B2 AgLa, -1% (001) biaxial strain / r2SCAN meta-GGA / density of states within about 0.2 eV of the Fermi energy: 0.886 states/eV per atom / mean Fermi velocity ⟨vF⟩: 5.203 10⁵ m/s
Co2Ni2Cu in R3m / DFT-LDA / density of states within about 0.2 eV of the Fermi energy: 1.034 states/eV per atom / spin polarization near the Fermi level: -67.80 % / highest spin magnetic moment among all atomic sites: 1.620 Bohr magnetons
Zr2Mo3C3Sn2 in P3m1 / WC / density of states within about 0.2 eV of the Fermi energy: 0.673 states/eV per atom
Ba3Ca2Bi3 in P-4m2 / r2SCAN meta-GGA / density of states within about 0.2 eV of the Fermi energy: 0.588 states/eV per atom
CuGaSn in I4mm / RPBE / density of states within about 0.2 eV of the Fermi energy: 0.389 states/eV per atom / mean Fermi velocity ⟨vF⟩: 11.52 10⁵ m/s
Ga2ScAlO6 in P4/mmm / DFT (PBEsol) / density of states within about 0.2 eV of the Fermi energy: 0.619 states/eV per atom
PtNiGe2 in Pmc21 / DFT (PBEsol) / density of states within about 0.2 eV of the Fermi energy: 0.278 states/eV per atom
ZrWN2 in R-3m / LDA (VWN) / density of states within about 0.2 eV of the Fermi energy: 0.473 states/eV per atom / mean Fermi velocity ⟨vF⟩: 6.059 10⁵ m/s
Sn5Si in P3m1 / MS2 (remark: doubtful) / density of states within about 0.2 eV of the Fermi energy: 0.041 states/eV per atom
TiCr3N2 in Imm2 / LAK / density of states within about 0.2 eV of the Fermi energy: 0.578 states/eV per atom
ordered Zr0.5Ti0.5Se2 in P-4m2, pressure: 2 GPa / RPBE (remark: doubtful) / density of states within about 0.2 eV of the Fermi energy: 0.096 states/eV per atom
gamma′-Ni3Al, pressure: 4 GPa / r2SCAN meta-GGA / density of states within about 0.2 eV of the Fermi energy: 0.568 states/eV per atom / mean Fermi velocity ⟨vF⟩: 3.236 10⁵ m/s / spin polarization near the Fermi level: -62.29 % / highest spin magnetic moment among all atomic sites: 0.323 Bohr magnetons [expt.: Ni3Al (cubic Cu3Au type (L1_2), Pm-3m) at ambient pressure: ordered moment = 0.075 μB (for Ni, magnetisation)]
TiCoGe in P-62m / DFT (PBE) / density of states within about 0.2 eV of the Fermi energy: 0.829 states/eV per atom / highest spin magnetic moment among all atomic sites: 0.000 Bohr magnetons
Li2PbSn in P4/mmm, -3% uniaxial strain along [110] / DFT (PBE) (remark: doubtful: the k-mesh, or the interpolation on it, may be too coarse) / density of states within about 0.2 eV of the Fermi energy: 0.391 states/eV per atom / mean Fermi velocity ⟨vF⟩: 9.554 10⁵ m/s
Fe3Co2Ni in P4/mmm, +3% uniaxial strain along [001], other dimensions held / DFT (PBE) (remark: doubtful: the average over energy may be far from the value at the Fermi level itself, and can even change the other way) / density of states within about 0.2 eV of the Fermi energy: 1.037 states/eV per atom / spin polarization near the Fermi level: -72.55 %
ordered W0.8Mo0.2 in R-3m, +1% (0001) biaxial strain / DFT (PBE) / density of states within about 0.2 eV of the Fermi energy: 0.459 states/eV per atom